Simulation summary

formula, space group, system, experiment, theory, result
NbP, P-6m2, "(11-20) surface, 11.6 Å film", -, PET-MAD-S 1.6 (machine-learned potential), surface energy 2.50 J/m²
iron diantimonide (FeSb2), Pnnm, "(010) facet, 9.8 Å thick layer", -, WC, net moment 0.50 μB per atom
zirconium diselenide (ZrSe2), P63/mmc, "free-standing 2D crystal, 5-layer-thick film", "ZrSe2 (P-3m1): work function 5.22 eV (single crystal, (001) face, photoemission)", GGA-PBE, work function 5.73 eV
TaN, P63/mmc, "S substituting for N, 6.25% S", -, rev-vdW-DF2, density of states within about 0.4 eV of the Fermi level 0.256 states/eV per atom